Simulation summary

Ti₃GaC(100) (P4/mbm, tetragonal), slab thickness = 5.8 Å / r2SCAN meta-GGA / computed bandgap energy: 0.00 eV
SrPb₂F₆(100) (Immm, orthorhombic), slab thickness = 8.3 Å / HSE06 hybrid DFT / computed bandgap energy: 5.96 eV
Mg₃ZnIn(001) (C2/m, monoclinic), slab thickness = 9.3 Å / HSE06 hybrid DFT / computed bandgap energy: 0.00 eV
TiTe2 (P63mc), sheet, 1 layer / r2SCAN+D3(BJ)-ATM+SOC / computed bandgap energy: 0.00 eV; vs measured: bulk TiTe2 (P-3m1): band gap = 0 eV (metallic, no gap)
HfWS₄ (P2₁, monoclinic) / HSE06 hybrid DFT / computed bandgap energy: 0.00 eV
orthorhombic gadolinium aluminate / PBEsol+SOC / computed bandgap energy: 3.16 eV; vs measured: optical gap = 7.08 eV (host exciton energy)
InTeS(001) (P2₁/c, monoclinic), slab thickness = 13.2 Å / HSE06 hybrid DFT / computed bandgap energy: 1.05 eV
barium magnesium fluoride (BaMgF₄) (Cmcm, orthorhombic), (010) surface plane, slab thickness = 7.2 Å / HSE06 hybrid DFT / computed bandgap energy: 8.60 eV; vs measured: bulk BaMgF4 (Cmc21): optical gap = 9.5 eV (absorption onset from transmission and excitation spectra)
TaAl₆, (101) slab, thickness ≈ 8 Å, indexed as {771} in the underlying cubic cell, Ga substituted for the outermost Al / HSEsol / computed bandgap energy: 0.00 eV
Zr₂Ni₄ZnAl(10-10) (P-3m1, trigonal), slab thickness = 3.5 Å / HSE06 hybrid DFT / computed bandgap energy: 0.00 eV
ordered In₀.₂₅Ga₀.₇₅P₀.₇₅Sb₀.₂₅(11-20) (P3m1, trigonal), slab thickness = 10.1 Å / HISS+SOC / computed bandgap energy: 1.65 eV
Mo₃N₂(10-11) (R-3c, rhombohedral), slab thickness = 8.3 Å / HSE03 / computed bandgap energy: 0.00 eV
BaNi3 (P63/mmc) / HSE06 hybrid DFT / computed bandgap energy: 0.00 eV
MgNiSi(110) (Pnma, orthorhombic), slab thickness = 10.1 Å / HSE06 hybrid DFT / computed bandgap energy: 0.00 eV
Mn₆GeGa (Amm2, orthorhombic) / DFT-LDA / computed bandgap energy: 0.00 eV
Au₄GaSnSb₂(100) (I4/mmm, tetragonal), slab thickness = 14.0 Å / DFT-LDA / computed bandgap energy: 0.00 eV
MgCd3Se3Te (P3m1), (11-20) surface, 4.4 Å film / HISS / computed bandgap energy: 3.50 eV
Nb₂PtGa₃ (P6₃/mmc, hexagonal) / r2SCAN meta-GGA / computed bandgap energy: 0.00 eV
Ca₂PtO₄(100) (Pbam, orthorhombic), slab thickness = 8.6 Å / HISS+SOC / computed bandgap energy: 2.03 eV
NbSiSb (P4/nmm, tetragonal) / HSE06 hybrid DFT / computed bandgap energy: 0.00 eV
Mg₂Ga (P6₃/mmc, hexagonal) / r2SCAN meta-GGA / computed bandgap energy: 0.00 eV
Co₃PtCu₈Al₂ (Pm, monoclinic) / r2SCAN meta-GGA / computed bandgap energy: 0.00 eV
ordered Ba₀.₅Sr₀.₅InAlTe₄ (P422, tetragonal) / r2SCAN+rVV10 / computed bandgap energy: 1.23 eV
Sr₄CdInSnSi (Cm, monoclinic) / r2SCAN meta-GGA / computed bandgap energy: 0.00 eV
Y₂CrMnO₆(010) (P2₁/c, monoclinic), slab thickness = 5.6 Å / HSEsol (remark: not the ground state) / computed bandgap energy: 2.72 eV
BaPbTiNbO6 (I4/mmm) / HSE06 hybrid DFT / computed bandgap energy: 0.00 eV
Zr₃Pd₄SbPAs₂ (Fmm2, orthorhombic) / HSE12 / computed bandgap energy: 0.65 eV
ordered CaMgSi₀.₇₅Ge₀.₂₅ (I4mm, tetragonal) / GW (G0W0@HSE06) (remark: doubtful) / computed bandgap energy: 0.63 eV
HfZrSeO₅ (Pm, monoclinic) / EV93 / computed bandgap energy: 1.17 eV
aluminum diboride (AlB₂) (P6/mmm, hexagonal), (10-11) surface plane, slab thickness = 10.2 Å / r2SCAN+D3(BJ)-ATM / computed bandgap energy: 0.00 eV
AgCu₉ (P4/m, tetragonal) / HSE06 hybrid DFT / computed bandgap energy: 0.00 eV
Ti₂Ge, (10-10) slab, ≈12-Å-thick layer / HISS+SOC / computed bandgap energy: 0.00 eV